Computed values

According to HSE06, neutral interstitial hydrogen in ZnCd4S3Se2 [Cm] (30-atom cell, from the pure elements) (remark: doubtful: it includes the strain energy of another functional's geometry) has a formation energy E_f of 2.26 eV.
At the r2SCAN level, an AlYMg(10-10) slab [P-62m] (19.0 Å film) shows a N(E) within ~0.2 eV of E_F of 0.545 states/eV per atom.
At the GW (G0W0@r²SCAN) level, substitutional selenium on the tellurium site in beta-tellurium trioxide (1 in 8) shows a calculated largest E_g near the Fermi energy of 2.972 eV and a calculated gap between the highest occupied and lowest unoccupied levels of 2.972 eV. Experimentally, undoped TeO3 (R-3c) has an optical gap of 3.1 eV (at an unstated temperature, by diffuse reflectance).
At the HSE06 level, Cu4Ag [C2/m] shows a N(E) within ~0.2 eV of E_F of 0.225 states/eV per atom.
At the r2SCAN level, the neutral gallium self-interstitial in SnGa7Ba2 [P-4m2] (30-atom cell) shows a N(E) within ~0.4 eV of E_F of 0.268 states/eV per atom.
At the r²SCAN+rVV10 level, TiZr8 [P6/mmm] shows an enthalpy of formation of 0.01 eV per atom.
According to SevenNet-l3i5 (machine-learned potential), LiNaTeF6 [P312] has a maximum zone-centre phonon frequency ω_max of the modelled cell of 479.3 1/cm.
According to HSE06, CoUBa2O6 [Fm-3m] (remark: doubtful) has a calculated electronic band gap of 0.00 eV.
At the PBEsol level, a neutral arsenic vacancy in Ag2Ba2AsSb [P-6m2] (24-atom cell) (remark: doubtful) shows a net spin magnetisation per cell of 0.489 Bohr magnetons and a maximum site-projected spin moment of 0.017 Bohr magnetons.
At the r2SCAN level, substitutional indium on the aluminum site in AlLiRb2F6 [P-3m1] (1 in 6) shows a substitutional energy of 4.97 eV.
According to r²SCAN+D3(BJ)-ATM, Zn9Ca2Sr [C2/m] has a N(E) within ~0.4 eV of E_F of 0.388 states/eV per atom.
According to PBEsol, HfZr4TiSi4 [P4/m] has a N(E) within ~0.4 eV of E_F of 0.774 states/eV per atom.
At the TM level, CrPt3 [P63/mmc] shows an enthalpy of formation of -0.16 eV per atom.
According to PBEsol, substitutional chromium on the nickel site in In3Ni2 [P-3m1] (1 in 12) has a N(E) within ~0.4 eV of E_F of 0.382 states/eV per atom, a spin polarization near the Fermi level of -3.30 %, a net spin magnetisation per cell of 3.358 Bohr magnetons and a maximum site-projected spin moment of 3.117 Bohr magnetons.
According to r2SCAN, the (110) surface of RhNi4 [I4/m] (11.9 Å film) has a mean nearest-neighbour distance of 2.452 Å, a film thickness (nucleus to nucleus) of 10.92 Å and a shortest interatomic distance of 2.423 Å.
At the HSE06 level, substitutional arsenic on the oxygen site (site 1 of 5) in SnTiBa2O6 [Pmm2] (1 in 24) shows an a-axis lattice constant of 4.073 Å, a b-axis length of 8.061 Å, a c-axis lattice parameter of 4.269 Å, an average nearest-neighbor distance at the doped site of 2.367 Å and a ΔV_atom/V_atom of 4.233 %.
At the SevenNet-l3i5 (machine-learned potential) level, a CrBaS3(10-10) slab [P63/mmc] (17.1 Å film) shows a surface energy of 0.20 J/m2.
According to r2SCAN, neutral antimony on the gold site in InAuSb [F-43m] (48-atom cell) has a N(E) within ~0.4 eV of E_F of 0.465 states/eV per atom.
At the PBEsol level, neutral carbon on the nitrogen site (next to 6 Hf) in Zr2Hf3CN4 [C2/m] (30-atom cell) shows a N(E) within ~0.4 eV of E_F of 0.259 states/eV per atom.
At the PBEsol level, the neutral barium self-interstitial in AuBa2 [I4/mmm] (27-atom cell, Ba-rich) shows a formation energy E_f of 2.17 eV.
According to HSE06, O substituting for N in LaNiSiN [P4/nmm] (1 in 8) has a substitutional energy of -2.64 eV.
According to BEEF-vdW, substitutional mercury on the silver site in AgC4N3 (silver tricyanomethanide) [Ima2] (1 in 4) (remark: doubtful: it relaxed to a cell whose proportions differ from the given one's by over 8%) has a net spin magnetisation per cell of 0.946 Bohr magnetons and a maximum site-projected spin moment of 0.328 Bohr magnetons.
At the r2SCAN level, KClF6 [R-3] shows an enthalpy of formation of -1.28 eV per atom.
At the HSE06 level, a neutral chlorine vacancy in Rb2GeClBr3 [Immm] (35-atom cell) shows a net spin magnetisation per cell of 1 Bohr magnetons and a maximum site-projected spin moment of 0.135 Bohr magnetons.